We ran MACE-MPA-0 (machine-learned potential) on orthorhombic Fe3Pt4Ni5 (Pmmm, no. 47) (under uniaxial strain of +1.2% in the [001] direction) and found that its atomic volume is 13 Å³ per atom. When trigonal In2GaP2As (P3m1, no. 156) is calculated with PBEsol, the atomic volume is 25 Å³ per atom. When beta-cristobalite SiO2 (I-42d, no. 122) ((001) in-plane biaxial strain of +1.5%) is calculated with PBE, the atomic volume is 16 Å³ per atom. Experimentally, unstrained SiO2 (P3221) has a volume of 12.58 Å³/atom (298 K, diffraction). We ran PBE on A15 V3Al (ferromagnetic) and found that its atomic volume is 14 Å³ per atom. When In4As3Sb (Amm2) (-4.5% biaxial strain in the (001) plane) is calculated with r²SCAN, the atomic volume is 29 Å³ per atom. When Eu5Ge2Bi2 (Cmce) is calculated with PBE+U, the atomic volume is 34 Å³ per atom. When monoclinic NbWSi4 (C2/m, no. 12) ((001) in-plane biaxial strain of -1%) is calculated with PBEsol, the atomic volume is 14 Å³ per atom. When MgZnO2 (R-3m) (+1.5% uniaxial strain along [0001]) is calculated with PBE, the atomic volume is 10 Å³ per atom. When trigonal LaLuO3 (P3m1, no. 156) (under 8 GPa pressure) is calculated with PET-OMat-S (machine-learned potential), the atomic volume is 14 Å³ per atom. When monoclinic ZrSi5N8 (Pm, no. 6) is calculated with GFN1-xTB (tight binding), the atomic volume is 12 Å³ per atom. We ran PBE on trigonal HfMoN2 (P-3m1, no. 164) ((0001) in-plane biaxial strain of -1.5%) and found that its atomic volume is 11 Å³ per atom. When LiTaO3 (Cmcm) is calculated with r²SCAN, the atomic volume is 14 Å³ per atom. Experimentally, LiTaO3 (R3c) has a volume of 10.57 Å³/atom (293 K, diffraction). We ran PET-OMat-S (machine-learned potential) on tetragonal NaLiBi2Se4 (P4mm, no. 99) and found that its atomic volume is 27 Å³ per atom. We ran PBEsol on hexagonal CuScO2 (P-6m2, no. 187) (under 5 GPa pressure) and found that its atomic volume is 12 Å³ per atom. In the lab, CuScO2 (P63/mmc) at ambient pressure shows a volume of 12.77 Å³/atom (100 K, diffraction). We ran PBEsol on cubic LaAlO3 and found that its atomic volume is 11 Å³ per atom. Experiment gives LaAlO3 (Pm-3m) a volume of 11.11 Å³/atom (diffraction). When Ta2NbMoP4 (P3m1) (+1.5% biaxial strain in the (0001) plane) is calculated with AM05, the atomic volume is 15 Å³ per atom. We ran r²SCAN on monoclinic NiPt5GeSi5 (Pm, no. 6) and found that its atomic volume is 14 Å³ per atom. When tetragonal NaCuClI (P4/mmm, no. 123) is calculated with PBEsol, the atomic volume is 23 Å³ per atom. When LiMg6InO8 (P4/mmm) (+1.5% biaxial strain in the (110) plane) is calculated with PBE, the atomic volume is 10 Å³ per atom. We ran r²SCAN on ScInN2 (P4/mmm) (+2% uniaxial strain along [001]) and found that its atomic volume is 12 Å³ per atom. When monoclinic Ba2LaNbO6 (C2/m, no. 12) ((100) in-plane biaxial strain of -2%) is calculated with PET-OMAD-S+D3(BJ) (machine-learned potential), the atomic volume is 15 Å³ per atom. Measurements on unstrained Ba2LaNbO6 (C2/m) find a volume of 15.61 Å³/atom (300 K, diffraction). When fergusonite LaNbO4 (C2/c) is calculated with optB88-vdW, the atomic volume is 14 Å³ per atom. As measured, it has a volume of 13.95 Å³/atom (diffraction). When hexagonal VTaC2 (P-6, no. 174) is calculated with PBEsol, the atomic volume is 10 Å³ per atom. We ran LAK on tetragonal TiTaCN (P4/mmm, no. 123) and found that its atomic volume is 11 Å³ per atom. We ran PBE+U on orthorhombic EuCuIn4 (Cmcm, no. 63) and found that its atomic volume is 25 Å³ per atom. In experiments on EuCuIn4 (Cmcm), the volume is 23.38 Å³/atom (diffraction). We ran PET-MAD-S 1.6 (machine-learned potential) on rhombohedral HfTiBN (R3m, no. 160) ((0001) in-plane biaxial strain of +0.5%) and found that its atomic volume is 12 Å³ per atom. When GdInN2 (R-3m) (+1% biaxial strain in the (0001) plane) is calculated with PBE, the atomic volume is 14 Å³ per atom. We ran PBEsol on tetragonal ScTiN2 (P4/mmm, no. 123) (ordering with P4/mmm symmetry, 22% of pairs unlike) and found that its atomic volume is 10 Å³ per atom. We ran PET-OMat-S (machine-learned potential) on trigonal Hf6CN5 (P-3m1, no. 164) (under uniaxial strain of +0.5% in the [1-100] direction) and found that its atomic volume is 12 Å³ per atom. We ran optB88-vdW on trigonal Sn3Si3CGe5 (P3m1, no. 156) and found that its atomic volume is 24 Å³ per atom. When trigonal ordered Ge0.375Si0.625 (P3m1, no. 156) ((0001) in-plane biaxial strain of -1%) is calculated with PBE, the atomic volume is 21 Å³ per atom. We ran PBEsol on Y2Mn2O7 (Fd-3m) (spins ferromagnetic) and found that its atomic volume is 11 Å³ per atom. In the lab, Y2Mn2O7 (Fd-3m) shows a volume of 11.06 Å³/atom (298 K, diffraction).